1. SnPbSSe [#25]: GGA-PBE a-axis lattice constant 4.249 Å, cell parameter along the b axis 6.035 Å, cell parameter along the c axis 4.408 Å
2. Co4NbTi [#216]: GGA-PBEsol a-axis lattice constant 6.599 Å
3. SnZrSe4, nanosheet: GGA-PBEsol a-axis lattice constant 3.746 Å, cell parameter along the b axis 6.646 Å, ⟨d_NN⟩ 2.683 Å, vertical height h between the lowest and highest atoms 3.187 Å, average nearest-neighbor distance around Se (CN = 3) 2.705 Å
4. monoclinic hafnium oxide [#14]: GGA-PBEsol a-axis lattice constant 5.077 Å, cell parameter along the b axis 5.157 Å, cell parameter along the c axis 5.245 Å, cell angle beta (conventional cell) 99.64 °; vs measured: a = 5.116, b = 5.172, c = 5.295 Å (on the paper's own axes)
5. SbIn2Bi3 [#187]: GGA-PBE a-axis lattice constant 4.330 Å, cell parameter along the c axis 11.96 Å
6. Li4NF [#88], carbon substituting for nitrogen, 1 in every 8 substituted: GGA-PBEsol a-axis lattice constant 4.864 Å, cell parameter along the c axis 9.894 Å, doped-site bond distance d_avg, averaged over the 8 nearest neighbours 2.138 Å, change in average atomic volume 1.698 %
7. Ga3In4P6As [#8]: GGA-PBEsol a-axis lattice constant 17.64 Å, cell parameter along the b axis 4.033 Å, cell parameter along the c axis 9.903 Å, cell angle beta (conventional cell) 111.9 °
8. Al2InAs3 [#156]: r²SCAN a-axis lattice constant 4.112 Å, cell parameter along the c axis 10.10 Å, mass per unit volume 4.421 g/cm^3, ⟨d_NN⟩ 2.481 Å, shortest interatomic contact 2.441 Å